First-principles data

According to DD-r²SCANH, C4H12Si in Pnma (under 2 GPa) has a theoretical VBM–CBM gap of 9.7 eV.
According to PET-OMat-S (machine-learned potential), CoCuP in F-43m has a bulk modulus B of 162 GPa.
According to MACE-MPA-0 (machine-learned potential), HfNbC2 in P4/mmm has a C44 of 169.3 GPa, a polycrystalline Poisson's ratio ν (Hill average) of 0.231, a v_L (polycrystal) of 7.418 km/s, a transverse acoustic velocity v_T in polycrystalline form of 4.386 km/s and a θ_D from elastic constants of 632.3 K.
According to DFT-PBEsol, ZnB2GeN4 in I-42m has a bulk modulus B of 266 GPa.
Experiment gives ZnY (Pm-3m) a Debye temperature of 306.8 K (single crystal, from elastic constants, single-crystal elastic constants). According to PET-MAD-S 1.6 (machine-learned potential), CsCl-type ZnY has a v_L (polycrystal) of 4.385 km/s, a transverse acoustic velocity v_T in polycrystalline form of 2.439 km/s and a θ_D from elastic constants of 285.5 K.
At the GFN1-xTB (tight binding) level, TiPt2S2Se4 in P-3m1 ((0001) in-plane biaxial strain of +2%) (remark: doubtful: it relaxed to a cell whose proportions differ from the given one's by over 8%) shows a D(E) averaged from about 0.2 eV below to about 0.2 eV above E_F of 1.190 states/eV per atom, an energy relative to the unstrained structure of 4.007 meV per atom and an average in-plane stress (tensile positive) of 1.883 GPa.
At the rVV10 level, In3Ag2Co2Sb3 in P3m1 shows a D(E) averaged from about 0.2 eV below to about 0.2 eV above E_F of 0.550 states/eV per atom.
At the DFT-HSE06 level, Ni3Pt4Cu in P4/mmm (under uniaxial strain of +3% in the [001] direction) shows a D(E) averaged from about 0.2 eV below to about 0.2 eV above E_F of 0.349 states/eV per atom, a spin polarization near the Fermi level of -29.85 % and a largest atomic spin magnetic moment of 1.320 μB.